Calculated properties

Crystal	Space group	System	Functional	Remark	Result	experiment
MgZn2O3	P3m1	point defect Ga_Zn (site 3 of 4), sublattice concentration 1/12	PBE	-	substitution energy -0.09 eV	-
AgTaS3	Pnma	point defect Ca_Ag, 12.5% Ca doping	PBEsol	-	unit-cell parameter a 9.956 Å; lattice parameter b 3.474 Å; length of lattice vector c 12.82 Å; average distance from the dopant site to its 4 nearest neighbors 2.731 Å; change in average atomic volume 2.788 %	-
ordered Zr0.25Ti0.75SO	Cm	-	PBEsol	-	E_form -2.16 eV/atom	-
(11-20)-oriented ordered AlP0.2As0.8 surface	R3m	t_film = 8.0 Å	PBE+D3	-	E_vac − E_CBM 4.11 eV	-
nickeline (NiAs)	-	-	r2SCAN+rVV10	doubtful: it includes the strain energy of another functional's geometry	E_form -0.32 eV/atom	formation enthalpy = -72 kJ/mol, or -0.373 eV/atom (hexagonal, 298 K)
Hf4Zr2Se7S5	-	2D slab	PBE	-	IP 5.76 eV	-
MoW3	I4/mmm	Nb substituting for Mo, under +1% of biaxial strain in the (001) plane, 25% Nb	PW91	-	density of states N(E) averaged over approximately EF ± 0.4 eV 0.479 states/eV per atom	-
(100)-oriented ThCu2Si2 surface	P4/nmm	t_film = 4.1 Å	r2SCAN	-	surface energy 1.48 J m-2	-
(11-20)-oriented ordered Ga0.2Al0.8Sb surface	R3m	t_film = 6.5 Å	r2SCAN	-	E_vac − E_CBM 4.80 eV	-
(11-20)-oriented BeZnO2 surface	P3m1	t_film = 8.9 Å	PBE	-	IP 5.96 eV	-
GeSb2Se2Te2	R3m	neutral Ge vacancy, 28-atom cell, from the pure elements	LDA	doubtful: it includes the strain energy of another functional's geometry	energy of formation 1.63 eV	-
TaMoN2	P6_3/mmc	point defect V_Ta^×, 32-site supercell	PBE	-	density of states N(E) averaged over approximately EF ± 0.4 eV 0.362 states/eV per atom	-
cubic TaC	-	point defect O_i^×, 32-site supercell	PBE	-	density of states N(E) averaged over approximately EF ± 0.4 eV 0.303 states/eV per atom	-
(010)-oriented ordered Ga0.6Al0.4As0.8Sb0.2 surface	Imm2	t_film = 4.1 Å	PBEsol	doubtful: it includes the strain energy of another functional's geometry	surface energy 0.59 J m-2	-
3R-MoS2	R3m	sheet, 1 layer	PET-OMAD-S+D3(BJ) (machine-learned potential)	-	E_form -0.94 eV/atom	-
(001)-oriented Au surface	-	t_film = 8.2 Å	RPBE	-	density of states N(E) averaged over approximately EF ± 0.2 eV 0.277 states/eV per atom	-
ZrSi2	Cmcm	(001) surface, 9.1 Å film	r2SCAN	doubtful: it includes the strain energy of another functional's geometry	surface energy 1.57 J m-2	-
As2Se3	-	2D slab	LDA	doubtful: it relaxed to a cell whose proportions differ from the given one's by over 8%	E_form 0.03 eV/atom	-
GaS	R-3m	2D slab, 1-layer slab	PBEsol+D3(BJ)	-	IP 6.28 eV	GaS (P63/mmc): ionisation energy = 6.5 eV (ultraviolet photoemission in ultrahigh vacuum)
Ti3F6Br4Cl2	C2/m	-	r2SCAN+D3(BJ)-ATM	-	cell volume per atom 23.9 Å3/atom	-
(10-10)-oriented CdS surface	P6_3/mmc	t_film = 9.9 Å	r2SCAN	-	IP 5.97 eV	CdS (P63mc): ionisation energy = 7.26 eV (photoemission)
sphalerite (ZnS)	-	point defect Br_S, 12.5% Br doping	PBEsol	-	unit-cell parameter a 5.440 Å; average distance from the dopant site to its 4 nearest neighbors 2.658 Å; change in average atomic volume 4.857 %	-
(110)-oriented NbP surface	I4_1md	t_film = 5.9 Å	PET-OMat-S (machine-learned potential)	-	surface energy 2.12 J m-2	-
Pb2F2ClBr	P4mm	point defect Pb_Br^×, vs. pure elements, 24 atoms/cell	SevenNet-l3i5 (machine-learned potential)	-	energy of formation 3.67 eV	-
(010)-oriented B3AlP2As2 surface	Cm	t_film = 3.4 Å	HSE06+D3(BJ)	-	calculated direct band gap 2.072 eV	-
ZnGeHfSnO6	R3	-	PBEsol	doubtful: the cell is unstable against strain in DFT	stiffness matrix element C11 200.0 GPa; stiffness matrix element C12 229.3 GPa; stiffness matrix element C13 125.5 GPa; stiffness matrix element C33 218.0 GPa; stiffness matrix element C44 59.79 GPa	-
NbWS4	P-6m2	-	PBE+D3(BJ)	-	density of states N(E) averaged over approximately EF ± 0.4 eV 0.361 states/eV per atom	-
(110)-oriented vacancy-ordered double perovskite Cs2PtBr6 surface	-	t_film = 7.5 Å	PBEsol	-	calculated Eg 1.64 eV	bulk Cs2PtBr6 (Fm-3m): optical gap = 1.88 eV (powder)
ordered ZnS0.5Se0.5	P-4m2	point defect S_Se^×, vs. pure elements, 32 atoms/cell	MACE-MPA-0 (machine-learned potential)	-	energy of formation -0.19 eV	-
CsYCdTe2Se	Cmcm	-	RPBE	doubtful: it includes the strain energy of another functional's geometry	E_form -1.18 eV/atom	-
ordered CdS0.5Se0.5	P4/nmm	point defect As_S, sublattice concentration 1/8	LDA	-	density of states N(E) averaged over approximately EF ± 0.4 eV 0.302 states/eV per atom	-
SnGeTeSe	-	sheet	PBE	doubtful	E_vac − E_CBM 3.33 eV	-